Computed values

Task: estimate the revTPSS result for Ni₂P in No. 189.
Answer: a 5.796 angstrom and lattice parameter c 3.306 angstrom
As measured, it has a = 5.864, c = 3.385 Å (Fe2P type, 915 degrees noted beside entry).

Task: estimate the QSGW with the vertex result for cubic double perovskite WZnBa₂O₆ (geometry optimized with r2SCAN).
Answer: calculated energy band gap 5.5 eV

Task: estimate the revPBE+D3 result for monazite-type CrSrO₄.
Answer: average volume per atom 15 Å³/atom
Experimentally, CrSrO4 (P21/c) has a volume of 14.26 Å³/atom (diffraction).

Task: estimate the PBE result for Li2WO3(TeO3) in P21/c.
Answer: average volume per atom 13 Å³/atom
Measurements on it find a volume of 12.21 Å³/atom (293 K, diffraction).

Q: What does r2SCANh give for YCd₄O₁₀B₃ in No. 8?
A: The calculated minimum direct band gap is 3.71 eV.

Q: What does HSEsol give for FeBr₂ in No. 164?
A: The spin contribution to the Fe magnetic moment is 3.61 μ_B.
When it is measured, the ordered moment is 4.4 μB (hexagonal, for Fe, neutron diffraction).

Q: What does optB86b-vdW give for FeO in No. 225?
A: The spin contribution to the Fe magnetic moment is 3.28 μ_B.
Experiment gives FeO (Fm-3m) an ordered moment of 4.03 μB (for Fe, for the composition Fe₀.₉₉O, at 8 K, by neutron diffraction, on a powder).

Task: estimate the PBE result for WK₂O₄ in No. 12.
Answer: a 12.557 angstrom, cell length b 6.254 angstrom, lattice parameter c 7.681 angstrom and ∠(a, c) 116.20 deg
Experimentally, it has a = 12.39, b = 6.105, c = 7.56 Å (crystal structure determination, on the paper's own axes).

Task: estimate the CAM-B3LYP result for BaIn2O4 in P21/c (on the r2SCAN structure).
Answer: calculated minimum direct band gap 5.64 eV
As measured, BaIn2O4 (P21/c) has a band gap of 2.8 eV (monoclinic, powder, diffuse reflectance).

Task: estimate the r2SCAN+rVV10 result for NdPt2 in Fd-3m.
Answer: average volume per atom 19 Å³/atom
In experiments on it, the volume is 18.98 Å³/atom (diffraction).

Q: What does HSE06 give for zinc-blende InSb in No. 216?
A: The average volume per atom is 35 Å³/atom.
When it is measured, the volume is 33.85 Å³/atom (diffraction).

Task: estimate the revTPSS result for spinel Cr₂ZnS₄ (remark: in its own antiferromagnetic order).
Answer: magnetization M 0.0 μ_B/atom
When Cr2ZnS4 (Fd-3m) is measured, the saturation moment per atom is 0.8571 μB (single crystal, in a saturating field, 1.5 K, pulsed-field magnetisation).

Q: What does r2SCAN give for MgBaF₄ in No. 36?
A: The K0 is 61 GPa.
When MgBaF4 (Cmc21) is measured, the bulk modulus is 60.65 GPa (orthorhombic, 293 K, adiabatic, Hill average of single-crystal constants, ultrasonic pulse).

Task: estimate the diffusion Monte Carlo result for hexagonal P₄O₁₀ (geometry: r2SCAN-rVV10).
Answer: energy required to separate the solid into free neutral atoms 5.01 eV per atom
Measurements on it find a cohesive energy of 4.9512 eV per atom (hexagonal, 0 K).

Q: What does vdW-DF2 give for rock-salt RbI?
A: The G (polycrystalline average) is 5.59 GPa, the Young's modulus (isotropic average) is 14.4 GPa, the effective isotropic Poisson ratio is 0.292, the elastic stiffness c11 is 29.5 GPa, the elastic stiffness c12 is 2.6 GPa and the elastic stiffness c13 is 2.6 GPa.
In experiments on it, the shear modulus is 4.9 GPa (polycrystal, 298 K), the Young's modulus is 13 GPa (polycrystal, 298 K), the Poisson's ratio is 0.303 (rock salt, 298 K, Hill average of measured single-crystal constants, ultrasonic pulse), the C11 is 25.6 GPa (rock-salt, single crystal, 300 K) and the C12 is 3.776 GPa (NaCl type, single crystal, 298 K, adiabatic).

Task: estimate the r2SCANh result for B2 TlCl (geometry: r2SCAN-rVV10).
Answer: calculated minimum direct band gap 2.92 eV
Experiment gives TlCl (Pm-3m) a smallest direct gap of 3.42 eV.

Task: estimate the RPBE result for Fe3Al2Si3O12 in Ia-3d.
Answer: calculated energy band gap 0.2 eV

Q: What does PBEsol give for Na2IrO3 in C2/m?
A: The a is 5.468 angstrom, the cell length b is 9.439 angstrom, the lattice parameter c is 5.560 angstrom and the ∠(a, c) is 109.56 deg.
In experiments on Na2IrO3 (C2/m), a = 5.427, b = 9.395, c = 5.614 Å (monoclinic honeycomb, single crystal, x-ray diffraction, on the paper's own axes).

Q: What does r2SCAN, harmonic give for HoPO4 in I41/amd (remark: without LO-TO splitting)?
A: The maximum zone-center phonon frequency (no LO-TO splitting) is 1063 1/cm.
When it is measured, the highest zone-centre phonon is 1057 cm⁻¹ (Raman).

Task: estimate the PBE0 result for Fe₂BaSe₃ in No. 62.
Answer: average volume per atom 26 Å³/atom
Experimentally, it has a volume of 24.50 Å³/atom (5 K, diffraction).

Task: estimate the HSE06 result for rock-salt SrS in Fm-3m (on the r2SCAN+rVV10 structure).
Answer: calculated energy band gap 3.5 eV
In experiments on it, the band gap is 4.1 eV (298 K).

Task: estimate the RPA result for In₃Pd₂ in No. 164 (geometry optimized with r2SCAN) (remark: from fcc In).
Answer: E_f -0.6 eV per atom
Measurements on it find a formation enthalpy of -285 kJ/mol (at 300 K, by direct drop calorimetry).

Q: What does r2SCAN+D4 give for In₂HgS₄ thiospinel?
A: The calculated minimum direct band gap is 1.26 eV.
Experiment gives In2HgS4 (Fd-3m) a smallest direct gap of 1.75 eV (optical reflection).

Q: What does AM05 give for In₂Li₂GeSe₆ in No. 9?
A: The average volume per atom is 26 Å³/atom.
In the lab, In2Li2GeSe6 (Cc) shows a volume of 25.68 Å³/atom (296 K, diffraction).

Task: estimate the B3LYP result for cubic EuF₂.
Answer: E_f -4.1 eV per atom
As measured, it has a formation enthalpy of -1188 kJ/mol.

Task: estimate the revPBE result for columbite Nb₂CoO₆.
Answer: E_f -2.1 eV per atom

Q: What does BLYP give for beta-CdP₂ in No. 96?
A: The E_f is -0.2 eV per atom.

Task: estimate the RPBE result for corundum-type Ti2O3 in R-3c.
Answer: G (polycrystalline average) 84.3 GPa, Young's modulus (isotropic average) 221 GPa, effective isotropic Poisson ratio 0.312, elastic stiffness c11 310 GPa, elastic stiffness c12 138 GPa and elastic stiffness c13 145 GPa
Experimentally, it has a shear modulus of 94.51 GPa (α-Al2O3 type, 296 K, Hill average of single-crystal constants, ultrasonic pulse) and a Poisson's ratio of 0.302 (α-Al2O3 type, 296 K, Hill average of single-crystal constants, ultrasonic pulse).

Task: estimate the rev-vdW-DF2 result for rock-salt MnO in Fm-3m.
Answer: E_f -1.4 eV per atom
Experimentally, it has a formation enthalpy of -385 kJ/mol (cubic, 298 K).

Task: estimate the r2SCAN with independent particles and G0W0's gap, at 589 nm result for cubic In₂O₃ (geometry optimized with r2SCAN).
Answer: RI 2.02 and linear birefringence 0.000
Experiment gives In2O3 (Ia-3) a refractive index of 2.0778 (at 643.8 nm, minimum-deviation prism).

Task: estimate the revTPSS result for delafossite FeCuO₂ in No. 166 (remark: in its own antiferromagnetic order).
Answer: magnetization M 0.0 μ_B/atom
Experiment gives it a saturation moment per atom of 1.25 μB (delafossite, rhombohedral, powder, in a saturating field, 8 K, pulsed-field magnetization).

Q: What does rVV10 give for cubic Hf3N4 in I-43d?
A: The a is 6.785 angstrom.
In the lab, it shows a = 6.701 Å (diffraction).